Calculated properties

1. rhombohedral Sc₃Se₄ (No. 166): r2SCAN, from the Fermi surface mean free-carrier plasma frequency ωpl 2.35 eV
2. tetragonal EuGeLi₂Se₄ (No. 121), (100) face: r²SCAN surface energy γ 0.40 J m⁻²
3. CuNpTe2 (P21/c): HSE06 calculated direct gap Eg^dir 0.95 eV
4. monoclinic BaCu₄LiO₁₃V₃ (No. 11): r2SCAN+U enthalpy of formation -1.95 eV atom⁻¹
5. monoclinic Ga₂La₄O₉ (No. 14): r2SCANh volume per atom 16.3 Å³ per atom [experimental value: volume 16.34 Å³/atom (diffraction)]
6. triclinic Br₂PdTe (No. 2): HSE06, with r2SCAN's spin-orbit correction calculated band gap energy Eg of the photodiode material 1.22 eV
7. BaGa (R-3m): GGA-PBEsol line resistivity at 8 nm linewidth and 300 K (square cross-section) 110.0 μΩ·cm
8. tetragonal BeCdP₄Si₂ (No. 82): ensemble Monte Carlo (on r2SCAN's valleys corrected by HSE06) electron vd (100 kV/cm) 1.02 10⁷ cm/s
9. cubic CuS₈Sc₅ (No. 216): QSGW with the vertex Eg (QSGW with vertex corrections) 2.22 eV, minimum vertical gap Eg,dir at the vertex-corrected QSGW level 2.22 eV
10. periclase (magnesium monoxide): G0W0 from r2SCAN hole complexity factor (G0W0) 2.0, hole mass mh at the G_0W_0 level (min. over directions) 2.26 m_e, G0W0 hole effective mass along the heaviest direction 2.26 m_e, assured hole complexity factor (G0W0) 2.0, assured DOS mass md* for holes from G₀W₀ 3.54 m_e
11. cubic ordered Cd₀.₂₅Zn₀.₇₅S (No. 215): r²SCAN crystallographic density Dx 4.33 g cm⁻³, decomposition energy ΔEd (compound minus competing phases) 18 meV atom⁻¹, cohesive energy Ec 3.08 eV atom⁻¹
12. defect chalcopyrite HgIn₂Te₄: phonons at Γ and the response to a field (r2SCAN+rVV10) static dielectric constant used in AMSET 13.9, effective POP energy 15 meV
13. trigonal SeSn₃Te₂ (No. 164), (101̄2) face: r2SCAN+rVV10 surface energy γ 0.34 J m⁻²
14. monoclinic BaRh₂Si₂ (No. 14): Meep, on r2SCAN wire-grid polarizer extinction ratio at 365 nm 19.6 dB, wire-grid polarizer transmittance at 365 nm 64 %
15. Ga2CS (I-42d), temperature: 300, mass of: S, mass: 82.9: Boltzmann equation in r2SCAN, with S's mass set to 82.9 r2SCAN Boltzmann-transport lattice thermal conductivity κ_lat at 300 K, averaged over x, y and z, with the mass of one element artificially changed 27.27 W/m-K, lattice thermal conductivity along the most conductive direction at 300 K (BTE, r2SCAN, atomic mass of one element changed) 30.14 W/m-K, smallest principal component of the lattice thermal conductivity tensor at 300 K from the Boltzmann transport equation with r²SCAN and a modified mass for one element 25.84 W/m-K, ratio of maximum to minimum directional lattice thermal conductivity at 300 K from the Boltzmann transport equation with r2SCAN and an altered atomic mass for one element 1.17, orientationally averaged lattice thermal conductivity κl at 300 K with monoisotopic elements and mass substitution on one species (Peierls–Boltzmann equation, r2SCAN) 28.89 W/m-K, mean relative phonon linewidth at 300 K (BTE, r2SCAN, one element's mass changed) 0.29 %
16. monoclinic La₂SnTe (No. 15): HSE06 enthalpy of formation -1.41 eV atom⁻¹
17. hexagonal C₂GaMn₂Ti (No. 194): phonons alone in PBEsol, with the spins held in order, at 300 K mean free path of conduction electrons at 300 K limited by lattice vibrations alone 7.1 nm, phonon-limited electrical resistivity at 300 K 37.23 μΩ·cm
18. tetragonal AgIn₅S₄Se₄ (No. 111): r2SCAN+rVV10 calculated energy gap 0.62 eV
19. Cu2Te3 (Pmma): r²SCAN volume per atom 25.1 Å³ per atom
20. monoclinic CdCu₂GeS₂Te₂ (No. 5): strained cells' levels (r2SCAN, without spin-orbit coupling) deformation potential Ξ of the conduction band 6.0 eV
21. rhombohedral CdI₄Sn (No. 166): HSE06+D3 net magnetic moment μ 0.00 μB/atom
22. triclinic Nb₂S₉ (No. 2): r2SCAN's bands fitted to HSE06's (with spin-orbit coupling) band-gap energy of the bands employed, from HSE06 with spin-orbit coupling (SOC) 2.04 eV
23. tetragonal SbSn₅Te₄ (No. 139), (114) face: r2SCAN+rVV10 electron work function 4.51 eV
24. Cr3TiN4 (Pm-3m): r²SCAN crystallographic density Dx 5.95 g cm⁻³, decomposition energy ΔEd (compound minus competing phases) 30 meV atom⁻¹, total DOS at the Fermi energy 0.22 per eV per atom